Simulation summary

In experiments on unstrained InP (zincblende, F-43m), the highest zone-centre phonon is 308.2 cm⁻¹ (4.2 K, quoted from earlier work). LDA predicts that zinc-blende InP [F-43m] (-2% biaxial strain in the (001) plane) (remark: without LO-TO splitting) has a highest Γ-point phonon frequency of 318 1/cm. mBJ gives CdZnTe2 [P3m1] (+0.75% biaxial strain in the (0001) plane) a hole effective mass m_h* harmonically averaged over directions of 0.376 m_e. GGA-PBEsol predicts that monoclinic Ta5TiC6 [C2/m, #12] (+2.4% isotropic strain within the (001) plane) has a calculated bandgap energy of 0.00 eV. GGA-PBEsol gives tetragonal Co2FeMg [P4/mmm, #123] a magnetic moment of 1.17 μ_B/atom. HSE predicts that a 2D sheet of Sn2S3Te (remark: doubtful: the cells may differ in a second way, such as a distortion that only some of them made, so their differences needn't come from the stated change) has an electron affinity of 5.13 eV. HSE06@PBE gives monoclinic SnGe5Se2Te4 [Cm, #8] a calculated bandgap energy of 0.73 eV. PBE0@PBE predicts that Li2NbBiO6 [R3] has a calculated bandgap energy of 3.50 eV. LAK predicts that SnSi7 [Amm2] (-1% biaxial strain in the (001) plane) has an average volume per atom of 21.9 A^3/atom. HSE06@PBE predicts that GeSi3O8 [Fmm2] (at 3 GPa) has a calculated min. direct gap of 6.833 eV. HSE06@PBE gives ZrSi3O8 [R3m] a calculated bandgap energy of 6.15 eV. GGA-PBEsol predicts that trigonal Ti3Nb3Al2C4 [P-3m1, #164] (+3% isotropic strain within the (0001) plane) has an average volume per atom of 13.3 A^3/atom. GFN1-xTB (tight binding) gives NbS2 [R3m] (at 8 GPa) a N(E) within ~0.2 eV of E_F of 1.208 states/eV per atom and an average electron speed at the Fermi level of 1.533 10⁵ m/s. MS2 gives MgCu2-type ZrZn2 a N(E) within ~0.2 eV of E_F of 1.260 states/eV per atom. GGA-PBEsol predicts that trigonal InGaAl4N6 [P3m1, #156] (external pressure of 7.5 GPa) has a volume change of -3.688 %. PBE+D3 predicts that orthorhombic beryllium chloride [Ibam, #72] (cell parameters taken from BeBr2) has a calculated bandgap energy of 6.24 eV. GGA-PBE gives hexagonal Ti2Fe12P7 [P-6, #174] a formation energy per atom of -0.69 eV atom⁻¹.